Computed values

With r2SCAN meta-GGA, we obtain for BaSrMgH6 (P3m1) a strong optical absorption onset E_onset at 10 μm⁻¹ of 4.066 eV, a 589 nm reflectivity of 13.74 %, an index of refraction n for 589 nm light of 2.178, a k (589 nm) of 0.000, an index of refraction n for 193 nm light of 1.861 and a k (193 nm) of 1.590.
With GW (G0W0 from PBE), we obtain for Ag2B2TeSe3 (P1) a strong optical absorption onset E_onset at 10 μm⁻¹ of 2.898 eV, a 589 nm reflectivity of 27.74 %, an index of refraction n for 589 nm light of 3.225, a k (589 nm) of 0.003, an index of refraction n for 193 nm light of 2.012 and a k (193 nm) of 2.005.
With DFT (PBEsol), we obtain for hexagonal AlGaO3 (#169) a strong optical absorption onset E_onset at 10 μm⁻¹ of 4.682 eV, a 589 nm reflectivity of 7.977 %, an index of refraction n for 589 nm light of 1.787, a k (589 nm) of 0.000, an index of refraction n for 193 nm light of 1.860 and a k (193 nm) of 0.455.
With HSE06 hybrid DFT, we obtain for CsTl3Cd2Ti2O8 (P-4) a strong optical absorption onset E_onset at 10 μm⁻¹ of 3.853 eV, a 589 nm reflectivity of 12.26 %, an index of refraction n for 589 nm light of 2.078, a k (589 nm) of 0.000, an index of refraction n for 193 nm light of 2.317 and a k (193 nm) of 0.891.
Calculations on Ir4As4Te3Se (R3) with r2SCAN meta-GGA yield a strong optical absorption onset E_onset at 10 μm⁻¹ of 1.951 eV, a 589 nm reflectivity of 47.62 %, an index of refraction n for 589 nm light of 5.348, a k (589 nm) of 0.735, an index of refraction n for 193 nm light of 1.717 and a k (193 nm) of 2.506.
Calculations on monoclinic Hf2TiPtS8 (#10) with HSE06+D3 yield a strong optical absorption onset E_onset at 10 μm⁻¹ of 1.855 eV, a 589 nm reflectivity of 29.75 %, an index of refraction n for 589 nm light of 3.183, a k (589 nm) of 0.790, an index of refraction n for 193 nm light of 2.147 and a k (193 nm) of 1.092.
Calculations on orthorhombic Cu2ZnTiS4 (#31) with DFT (PBEsol) yield a strong optical absorption onset E_onset at 10 μm⁻¹ of 1.454 eV, a 589 nm reflectivity of 37.93 %, an index of refraction n for 589 nm light of 3.457, a k (589 nm) of 1.553, an index of refraction n for 193 nm light of 1.907 and a k (193 nm) of 1.302.
With DD-r2SCANH, we obtain for Ag2GeS3 (Cmc21) a strong optical absorption onset E_onset at 10 μm⁻¹ of 2.569 eV, a 589 nm reflectivity of 24.71 %, an index of refraction n for 589 nm light of 2.969, a k (589 nm) of 0.149, an index of refraction n for 193 nm light of 2.276 and a k (193 nm) of 1.457.
With LAK, we obtain for zinc-blende boron phosphide a strong optical absorption onset E_onset at 10 μm⁻¹ of 3.841 eV, a 589 nm reflectivity of 25.02 %, an index of refraction n for 589 nm light of 3.002, a k (589 nm) of 0.000, an index of refraction n for 193 nm light of 5.619 and a k (193 nm) of 2.849. Experiment gives it a refractive index of 3.1 (zincblende, visible range).
Calculations on rhombohedral Al5GaN5P (#146) with HSE06 hybrid DFT yield a strong optical absorption onset E_onset at 10 μm⁻¹ of 4.859 eV, a 589 nm reflectivity of 15.15 %, an index of refraction n for 589 nm light of 2.275, a k (589 nm) of 0.000, an index of refraction n for 193 nm light of 2.707 and a k (193 nm) of 0.785.
With r2SCAN meta-GGA, we obtain for orthorhombic Ca2CdPSb (#36) a strong optical absorption onset E_onset at 10 μm⁻¹ of 2.126 eV, a 589 nm reflectivity of 35.37 %, an index of refraction n for 589 nm light of 3.877, a k (589 nm) of 0.457, an index of refraction n for 193 nm light of 1.182 and a k (193 nm) of 1.834.
With DFT (PBEsol), we obtain for monoclinic Ir2BiSbSe2 (#4) a strong optical absorption onset E_onset at 10 μm⁻¹ of 1.401 eV, a 589 nm reflectivity of 52.56 %, an index of refraction n for 589 nm light of 4.952, a k (589 nm) of 2.515, an index of refraction n for 193 nm light of 1.530 and a k (193 nm) of 2.444.
Calculations on Sc3Ga5N8 (I-4m2) with HSE06 hybrid DFT yield a strong optical absorption onset E_onset at 10 μm⁻¹ of 4.650 eV, a 589 nm reflectivity of 16.06 %, an index of refraction n for 589 nm light of 2.337, a k (589 nm) of 0.000, an index of refraction n for 193 nm light of 2.985 and a k (193 nm) of 1.593.
With r2SCAN+D3(BJ), we obtain for monoclinic Sb4SeTe5 (#10) a strong optical absorption onset E_onset at 10 μm⁻¹ of 0.932 eV, a 589 nm reflectivity of 66.27 %, an index of refraction n for 589 nm light of 5.249, a k (589 nm) of 4.816, an index of refraction n for 193 nm light of 1.145 and a k (193 nm) of 1.250.
Calculations on hexagonal-diamond Ge (P63/mmc) with mBJ yield a strong optical absorption onset E_onset at 10 μm⁻¹ of 2.075 eV, a 589 nm reflectivity of 41.52 %, an index of refraction n for 589 nm light of 4.564, a k (589 nm) of 0.511, an index of refraction n for 193 nm light of 0.932 and a k (193 nm) of 2.619. In the lab, Ge (Fd-3m) shows a refractive index of 4.2 (at 2100 nm).
Calculations on monoclinic WMoS2Te2 (#6) with HSE06+D3(BJ) yield a strong optical absorption onset E_onset at 10 μm⁻¹ of 1.929 eV, a 589 nm reflectivity of 40.52 %, an index of refraction n for 589 nm light of 4.316, a k (589 nm) of 0.874, an index of refraction n for 193 nm light of 2.213 and a k (193 nm) of 2.343.
With r2SCAN-L, we obtain for monoclinic Cd2TaNbO7 (#8) a strong optical absorption onset E_onset at 10 μm⁻¹ of 3.924 eV, a 589 nm reflectivity of 12.82 %, an index of refraction n for 589 nm light of 2.115, a k (589 nm) of 0.000, an index of refraction n for 193 nm light of 2.239 and a k (193 nm) of 0.901.
Calculations on monoclinic Ge4SeTe2S (#8) with GW (G0W0 from HSE06) (remark: doubtful) yield a strong optical absorption onset E_onset at 10 μm⁻¹ of 0.812 eV, a 589 nm reflectivity of 69.86 %, an index of refraction n for 589 nm light of 4.219, a k (589 nm) of 5.362, an index of refraction n for 193 nm light of 1.187 and a k (193 nm) of 2.284.
With DFT (PBEsol), we obtain for monoclinic Sn4Hg2S3Te3 (#6) a strong optical absorption onset E_onset at 10 μm⁻¹ of 1.018 eV, a 589 nm reflectivity of 51.10 %, an index of refraction n for 589 nm light of 4.129, a k (589 nm) of 2.733, an index of refraction n for 193 nm light of 1.279 and a k (193 nm) of 1.896.
Calculations on B1 magnesium telluride with r2SCAN+rVV10 yield a strong optical absorption onset E_onset at 10 μm⁻¹ of 3.017 eV, a 589 nm reflectivity of 26.27 %, an index of refraction n for 589 nm light of 3.103, a k (589 nm) of 0.000, an index of refraction n for 193 nm light of 1.744 and a k (193 nm) of 2.742.
Calculations on tetragonal SnC6Si (#82) with HSE06 hybrid DFT yield a strong optical absorption onset E_onset at 10 μm⁻¹ of 4.505 eV, a 589 nm reflectivity of 21.71 %, an index of refraction n for 589 nm light of 2.745, a k (589 nm) of 0.000, an index of refraction n for 193 nm light of 3.494 and a k (193 nm) of 1.057.
With PBEsol0, we obtain for delafossite LaCuO2 (R-3m) a strong optical absorption onset E_onset at 10 μm⁻¹ of 4.972 eV, a 589 nm reflectivity of 12.05 %, an index of refraction n for 589 nm light of 2.063, a k (589 nm) of 0.000, an index of refraction n for 193 nm light of 1.846 and a k (193 nm) of 0.904.
Calculations on SnPbTi2O6 (I4mm) with QSGW yield a strong optical absorption onset E_onset at 10 μm⁻¹ of 4.332 eV, a 589 nm reflectivity of 15.92 %, an index of refraction n for 589 nm light of 2.328, a k (589 nm) of 0.000, an index of refraction n for 193 nm light of 2.878 and a k (193 nm) of 0.939.
Calculations on a neutral Hf self-interstitial in tetragonal HfZr3O8 (#121) (24-atom host supercell) with r2SCAN meta-GGA yield a strong optical absorption onset E_onset at 10 μm⁻¹ of 1.142 eV, an index of refraction n for 589 nm light of 2.482, an index of refraction n for 193 nm light of 2.702 and a k (193 nm) of 0.543.
With DFT (PBEsol), we obtain for wurtzite-stannite copper zinc germanium sulfide a strong optical absorption onset E_onset at 10 μm⁻¹ of 1.926 eV, a 589 nm reflectivity of 30.24 %, an index of refraction n for 589 nm light of 3.311, a k (589 nm) of 0.634, an index of refraction n for 193 nm light of 2.320 and a k (193 nm) of 1.949. Experiment gives Cu2ZnGeS4 (I-4) a refractive index of 2.65 (at 886 nm, variable-angle spectroscopic ellipsometry).
With DFT (PBEsol), we obtain for Zn substituting for Mg (site 2 of 2) in β-MgMoO4 (C2/m) (1 in 4) a strong optical absorption onset E_onset at 10 μm⁻¹ of 3.950 eV, a 589 nm reflectivity of 14.68 %, an index of refraction n for 589 nm light of 2.242, a k (589 nm) of 0.000 and an index of refraction n for 193 nm light of 2.270.
With DFT (PBEsol), we obtain for monoclinic Sn2Ge2SeTe3 (#8) a strong optical absorption onset E_onset at 10 μm⁻¹ of 0.717 eV, a 589 nm reflectivity of 75.02 %, an index of refraction n for 589 nm light of 3.352, a k (589 nm) of 5.894, an index of refraction n for 193 nm light of 1.089 and a k (193 nm) of 1.951.
With HSE06 hybrid DFT, we obtain for tetragonal CdMg4O5 (#82) a strong optical absorption onset E_onset at 10 μm⁻¹ of 4.346 eV, a 589 nm reflectivity of 7.326 %, an index of refraction n for 589 nm light of 1.742, a k (589 nm) of 0.000, an index of refraction n for 193 nm light of 1.826 and a k (193 nm) of 0.477.
With evGW@r2SCAN, we obtain for orthorhombic magnesium germanium phosphide (#43) a strong optical absorption onset E_onset at 10 μm⁻¹ of 2.946 eV, a 589 nm reflectivity of 27.25 %, an index of refraction n for 589 nm light of 3.184, a k (589 nm) of 0.000, an index of refraction n for 193 nm light of 1.977 and a k (193 nm) of 2.578.
With M06-HF, we obtain for monoclinic Ba4ZnCdAs2Sb2 (#8) a strong optical absorption onset E_onset at 10 μm⁻¹ of 5.012 eV, a 589 nm reflectivity of 19.20 %, an index of refraction n for 589 nm light of 2.560, a k (589 nm) of 0.000, an index of refraction n for 193 nm light of 3.923 and a k (193 nm) of 1.606.
With mBJ, we obtain for trigonal AlGaGe2S6 (#149) a strong optical absorption onset E_onset at 10 μm⁻¹ of 2.970 eV, a 589 nm reflectivity of 21.01 %, an index of refraction n for 589 nm light of 2.692, a k (589 nm) of 0.000, an index of refraction n for 193 nm light of 2.585 and a k (193 nm) of 1.428.
With r2SCAN meta-GGA, we obtain for monoclinic BaSiS3 (#12) a strong optical absorption onset E_onset at 10 μm⁻¹ of 3.946 eV, a 589 nm reflectivity of 16.27 %, an index of refraction n for 589 nm light of 2.352, a k (589 nm) of 0.000, an index of refraction n for 193 nm light of 2.631 and a k (193 nm) of 1.345.